Calculated properties

Compound & Space group & System & Functional & Remark & Result & expt. \\
\hline
Pb2SeTe & Pmmn & (100) surface, 8.8 Å film & HSE06 & - & calculated E$_{g}$ (direct) 1.307 eV & bulk PbSe0.5Te0.5 (alloy, Fm-3m): band gap = 0.3 eV (300 K, optical gap) \\
Mg$_{2}$NF & Fd$\bar{3}$m & - & optB88-vdW & doubtful: it includes the strain energy of another functional's geometry & E$_{f}$ -2.15 eV atom⁻¹ & - \\
SrCl$_{4}$ & P$\bar{1}$ & tellurium substitutional on chlorine (site 3 of 4), site fraction 1/24 & TM & - & calculated occupied-unoccupied gap 0.554 eV & - \\
CsHSe & R3m & - & sX-LDA & - & calculated maximum bandgap in the neighbourhood of the Fermi energy 3.256 eV; calculated occupied-unoccupied gap 3.256 eV & - \\
Rb5CoTeO2 & P4/mmm & - & PBEsol+SOC & - & largest single-site spin moment (m$_{max}$) 1.732 μ_B; largest magnitude of the atomic orbital moment μ$_{L}$ 0.025 μ_B & - \\
MgSc2Ir & - & (110) film, about 9 Å thick (on the ordered crystal's own axes), with Ru for the outermost Ir & HSE06 & - & calculated bandgap energy 0.00 eV & - \\
Ti$_{4}$SnPN$_{2}$ & P$\bar{6}$m2 & niobium substitutional on titanium (site 2 of 2), site fraction 1/16 & PBEsol & - & substitution energy 1.02 eV & - \\
K$_{2}$AuBi & Cmcm & silicon substitutional on bismuth, site fraction 1/8 & mTASK & - & net spin magnetisation per cell 1 μ_B; largest single-site spin moment (m$_{max}$) 0.201 μ_B & - \\
UCoGa$_{5}$ & P4/mmm & neutral cobalt self-interstitial, 28-atom host supercell & rVV10 & - & density of states within about 0.4 eV of the Fermi energy 0.936 states/eV per atom; spin polarisation near the Fermi level 29.23 %; largest single-site spin moment (m$_{max}$) 1.490 μ_B & - \\
Ca$_{3}$Cu$_{8}$Ga$_{3}$ & P$\bar{1}$ & neutral gallium-on-copper antisite defect (next to 3 Ca, 3 Cu and 4 Ga), relative to the pure elements, supercell of 28 atoms & r²SCAN+rVV10 & - & energy of formation -0.26 eV & - \\
(100)-oriented RhNiCu$_{2}$ surface & I$\bar{4}$m2 & film thickness 7.3 Å & PET-OMat-S (machine-learned potential) & - & surface energy per unit area 1.92 J m-2 & - \\
ordered Mg$_{0.25}$Hg$_{0.75}$S$_{0.25}$Te$_{0.75}$ & Amm2 & - & TASK & - & conduction-band effective mass 0.05 m0 & - \\
PdGaAl & I4mm & - & r²SCAN+D3(BJ)-ATM & - & E$_{f}$ -0.52 eV atom⁻¹ & - \\
Ba2PtAs2 & C2/m & Si substituting for As (3-fold site), 1 in 12 & r2SCAN & - & unit-cell parameter a 12.16 angstrom; lattice parameter b 4.306 angstrom; c 11.66 angstrom; average distance from the dopant site to its 3 nearest neighbors 2.350 angstrom; atomic volume change ΔΩ/Ω$_{0}$ -0.331 % & - \\
NbCo$_{4}$Ni & F$\bar{4}$3m & neutral niobium monovacancy, relative to the pure elements, supercell of 24 atoms & AM05 & doubtful: it includes the strain energy of another functional's geometry & energy of formation 4.78 eV & - \\
LaY$_{2}$ScIn$_{4}$ & R$\bar{3}$m & - & r²SCAN+SOC & - & calculated bandgap energy 0.00 eV & - \\